DFT results

crystal; symmetry; system; experiment; functional; remark; result
InGaAl2O6; R3; neutral Al-on-In antisite, 40-atom cell; -; HSE06@PBE; -; "calculated largest spacing between adjacent energy levels near the Fermi level 4.930 eV; calculated energy separation between the highest filled and lowest empty states 4.930 eV"
Zn6CdO7; C2/m, no. 12; -; -; DFT-HSE06; -; "calculated largest spacing between adjacent energy levels near the Fermi level 2.052 eV; calculated energy separation between the highest filled and lowest empty states 2.052 eV"
MoSe2 (molybdenum diselenide); P6_3/mmc, no. 194; substitutional phosphorus on the selenium site, -3% equibiaxial strain parallel to (0001), P doping level 6.25%; MoSe2 (P63/mmc): band gap = 1.1 eV (n-type); GFN1-xTB (tight binding); -; "calculated largest spacing between adjacent energy levels near the Fermi level 0.460 eV; calculated energy separation between the highest filled and lowest empty states 0.000 eV"
ordered AlP0.6As0.4; Cm, no. 8; neutral aluminum monovacancy (site 2 of 5), cell size N_atoms = 30; -; DFT-PBE; -; "calculated largest spacing between adjacent energy levels near the Fermi level 0.721 eV; calculated energy separation between the highest filled and lowest empty states 0.000 eV"
Al2GaN3; P3m1, no. 156; substitutional silicon on the gallium site, substitution level 1/4; Al2GaN3 (alloy, P63mc): band gap = 4.87 eV (film, optical transmittance and reflectance); DFT-PBEsol; -; "calculated largest spacing between adjacent energy levels near the Fermi level 3.127 eV; calculated energy separation between the highest filled and lowest empty states 0.000 eV"
ordered AlP0.4As0.4Sb0.2; Imm2, no. 44; neutral antimony-on-aluminum antisite (next to 4 As), cell size N_atoms = 30; -; PBE0; doubtful; "calculated largest spacing between adjacent energy levels near the Fermi level 1.044 eV; calculated energy separation between the highest filled and lowest empty states 1.044 eV"
CuTaS3; Pnma; Nb substituting for Ta, 1 in 8; CuTaS3 (Pnma): optical gap = 1.0 eV (roughly, at an unstated temperature, by diffuse reflectance, on a powder); DFT-r2SCAN; -; "calculated largest spacing between adjacent energy levels near the Fermi level 0.573 eV; calculated energy separation between the highest filled and lowest empty states 0.573 eV"
2H beta-gallium selenide; -; substitutional chlorine on the selenium site, doped at 1 in 16, biaxially strained by +2.4% in the (0001) plane; undoped GaSe (P63/mmc): band gap = 2.01 eV (295 K, photoluminescence peak); DFT-HSE06; -; "calculated largest spacing between adjacent energy levels near the Fermi level 0.744 eV; calculated energy separation between the highest filled and lowest empty states 0.000 eV"
phoenicochroite (Pb2CrO5); -; neutral oxygen monovacancy (site 3 of 4), cell size N_atoms = 32; Pb2CrO5 (C2/m): band gap = 2.2 eV (film, spectral photoconductivity); DFT-r2SCAN; -; "calculated largest spacing between adjacent energy levels near the Fermi level 1.093 eV; calculated energy separation between the highest filled and lowest empty states 0.393 eV"
ordered Si1.5Ge1.5N4; Pm, no. 6; substitutional carbon on the nitrogen site (site 5 of 8), 6.25% C doping; -; PBE0@PBE; doubtful; calculated largest spacing between adjacent energy levels near the Fermi level 2.564 eV
WMoO6; P4cc; Nb substituting for W, 1 in 4; -; HSE03; -; "calculated largest spacing between adjacent energy levels near the Fermi level 0.560 eV; calculated energy separation between the highest filled and lowest empty states 0.000 eV"
ordered Ga0.2Al0.8N; R3m, no. 160; neutral gallium-on-aluminum antisite (site 4 of 4), cell size N_atoms = 40; -; r2SCAN+rVV10; -; "calculated largest spacing between adjacent energy levels near the Fermi level 3.490 eV; calculated energy separation between the highest filled and lowest empty states 3.490 eV"
β-AlGaO3; -; neutral oxygen monovacancy (next to 1 Al and 3 Ga), cell size N_atoms = 30; AlGaO3 (alloy, R-3c): band gap = 6.45 eV (film, XPS energy-loss onset); PBE+D3; -; "calculated largest spacing between adjacent energy levels near the Fermi level 2.641 eV; calculated energy separation between the highest filled and lowest empty states 2.641 eV"
Rh2O3; R-3c; -; optical gap = 1.22 eV (Rh2O3-I, corundum, indirect, weak transition near 830 nm, reflectance); r2SCAN+rVV10; -; "calculated largest spacing between adjacent energy levels near the Fermi level 0.928 eV; calculated energy separation between the highest filled and lowest empty states 0.928 eV"
matlockite PbFCl; -; neutral fluorine monovacancy, cell size N_atoms = 24; undoped PbFCl (P4/nmm): band gap = 5.2 eV (single crystal, reflection spectroscopy); HSE06@PBE; -; "calculated largest spacing between adjacent energy levels near the Fermi level 3.108 eV; net magnetic moment of the simulation cell (spin only) 1 Bohr magnetons; highest spin magnetic moment among all atomic sites 0.070 Bohr magnetons"
ordered Na0.25Li0.75H; Pm-3m, no. 221; substitutional mercury on the sodium site, substitution level 1/8; -; RPBE; doubtful: a missing or small moment may come from starting with too little spin, or none; "calculated largest spacing between adjacent energy levels near the Fermi level 2.652 eV; calculated energy separation between the highest filled and lowest empty states 0.000 eV"